Calculated properties

Task: estimate the DFT-HSE06 result for KSbTe2 (space group R3m, no. 160).
Answer: volume 35.7 Å³/atom

Q: What does r2SCAN+D3(BJ) give for C6H18BGaO (space group P2_1/c, no. 14) (under 2 GPa)?
A: The mean electron effective mass is 0.91 m_e.

Task: estimate the HLE17 result for CdSiN2 (space group I-42d, no. 122) ((001) in-plane biaxial strain of +2.4%).
Answer: mean electron effective mass 0.31 m_e

Q: What does TPSS give for orthorhombic NiGe (space group Pnma)?
A: The density of states within about 0.2 eV of the Fermi level is 0.286 states/eV per atom.

Q: What does DFT-HSE06 give for U2RuGa8 (space group P4/mmm) (remark: not the ground state)?
A: The computed band gap is 0.00 eV.

Q: What does r2SCAN+D3(BJ) give for C9H10P2 (space group P2_1, no. 4) (remark: doubtful)?
A: The mean electron effective mass is 3.05 m_e.

Task: estimate the DFT-r2SCAN result for ordered Sn0.4375Ge0.4375Si0.125 (space group P3m1, no. 156) (-3% biaxial strain parallel to (10-10), zero out-of-plane strain).
Answer: energy relative to the unstrained cell 25.15 meV/atom and mean in-plane stress, positive in tension -5.061 GPa

Q: What does HSE12 give for Ta2As2P (space group Cm, no. 8)?
A: The density of states within about 0.2 eV of the Fermi level is 0.371 states/eV per atom.

Q: What does DFT-PBEsol give for LaSiBi2 (space group P4/mmm, no. 123) (same cell size and shape as LaGeBi2)?
A: The computed band gap is 0.00 eV.

Task: estimate the DFT-PBEsol result for Ag6GeSO8 (space group I4_1/amd, no. 141).
Answer: volume 13.5 Å³/atom
Experiment gives Ag6GeSO8 (I41/amd) a volume of 14.42 Å³/atom (diffraction).

Task: estimate the WC result for intermetallic LaPtPd2Ga2 (space group Cmmm, no. 65).
Answer: density of states within about 0.2 eV of the Fermi level 0.481 states/eV per atom

Q: What does DFT-PBEsol give for ZnIn3AsTe4 (space group P1, no. 1)?
A: The formation energy is -0.28 eV/atom.

Task: estimate the DFT (LDA) result for ScGaO3 (space group Pmn21) (remark: doubtful: it includes the strain energy of another functional's geometry).
Answer: formation energy -2.77 eV/atom

Q: What does DFT-r2SCAN give for cubic PbVO3 (same cell size and shape as BaVO3)?
A: The reflectance at 589 nm is 26.13 %, the refractive index at 589 nm is 3.041, the extinction coefficient at 589 nm is 0.369, the refractive index at 193 nm is 2.131 and the extinction coefficient at 193 nm is 1.552.

Q: What does HISS give for intermetallic CoRh6Ni (space group I4/mmm, no. 139) (same cell size and shape as CoRh6Pt) (remark: doubtful)?
A: The net magnetic moment is 0.21 μB/atom.

Task: estimate the vdW-DF3-opt1 result for Ba2AlTaO6 (barium aluminum tantalum oxide) (space group Fm-3m, no. 225).
Answer: computed band gap 3.68 eV

Task: estimate the DFT-HSE06 result for Mn2SiSe4 (space group I-42m, no. 121) (remark: doubtful).
Answer: hole mass (harmonic mean over directions) 1.424 m_e

Q: What does PBEsol+DMFT give for MnI3 (space group P63/mcm)?
A: The largest lasting moment of a d shell in the paramagnet is 4.355 μB and the largest instantaneous moment of a d shell is 4.442 μB.

Task: estimate the PET-OMat-S (machine-learned potential) result for intermetallic Nb2MoNi (space group Fm-3m, no. 225).
Answer: shear modulus (Hill average) 50.25 GPa, Young's modulus (Hill average) 138.1 GPa, elastic constant C11 224.3 GPa, elastic constant C12 162.1 GPa, elastic constant C44 69.32 GPa and Poisson's ratio (Hill average) 0.374

Task: estimate the PET-OMAD-S (machine-learned potential) result for ZnTe (zinc telluride) (space group P6_3mc, no. 186) (P63mc (form 2) before relaxation).
Answer: energy relative to the P63mc (form 1) structure 0.580 meV/atom

Q: What does DFT-PBEsol give for intermetallic Nb2TaAl (space group P4/mmm, no. 123)?
A: The elastic Debye temperature is 356.4 K.

Task: estimate the HSE06+D3 result for Kr (space group P6_3/mmc, no. 194).
Answer: computed smallest direct gap 8.647 eV
Measurements on Kr (solid, Fm-3m) find a band gap of 11.62 eV (4.2 K, exciton absorption series limit).

Task: estimate the DFT-HSE06 result for Ti2MnF9 (titanium manganese fluoride) (space group P-3m1, no. 164).
Answer: computed band gap 0.00 eV

Q: What does DFT-r2SCAN give for Mn2Pd3Ni (space group C2/m) (-1.6% uniaxial strain along [010])?
A: The net magnetic moment is 1.63 μB/atom.

Q: What does PET-OMat-S (machine-learned potential) give for TiCo6Si5 (titanium cobalt silicide) (space group Cmmm, no. 65) (under 3 GPa)?
A: The volume is 11.0 Å³/atom.

Task: estimate the DFT-r2SCAN result for TlCuGa2Te4 (thallium copper gallium telluride) (space group I-42m, no. 121).
Answer: density of states within about 0.2 eV of the Fermi level 0.497 states/eV per atom

Task: estimate the DFT-HSE06 result for ordered Ba1.5Ca0.5Ag2SeTeF2 (space group I4mm, no. 107) (+2.4% biaxial strain parallel to (001), zero out-of-plane strain).
Answer: computed band gap 1.85 eV

Task: estimate the DFT-r2SCAN result for In3ScO6 (indium scandium oxide) (space group R-3, no. 148).
Answer: lattice constant a 9.125 Å, lattice constant c 10.75 Å, density 6.237 g/cm³, mean distance to the nearest neighbour 2.112 Å, shortest distance from In to its first shell of neighbours 2.126 Å and longest distance from In to its first shell of neighbours 2.273 Å

Q: What does DFT-PBEsol give for intermetallic RhNiCuAl (space group Pmmm, no. 47)?
A: The density of states within about 0.2 eV of the Fermi level is 0.419 states/eV per atom and the mean Fermi velocity is 3.483 10⁵ m/s.

Task: estimate the DFT-r2SCAN result for ordered Al0.625Ga0.375P0.75Sb0.25 (space group Cm, no. 8).
Answer: hole mass (harmonic mean over directions) 0.271 m_e

Task: estimate the DFT-PBEsol result for ordered Mg0.5Hg0.5Se0.75S0.25 (space group Pm, no. 6).
Answer: computed smallest direct gap 0.585 eV

Q: What does r2SCAN+rVV10 give for TaF4 (tantalum fluoride) (space group I4/mmm, no. 139)?
A: The density of states within about 0.2 eV of the Fermi level is 0.420 states/eV per atom, the shear modulus (Hill average) is 37.93 GPa, the Young's modulus (Hill average) is 93.91 GPa, the elastic constant C11 is 334.0 GPa, the elastic constant C12 is 22.53 GPa and the elastic constant C13 is -1.61 GPa.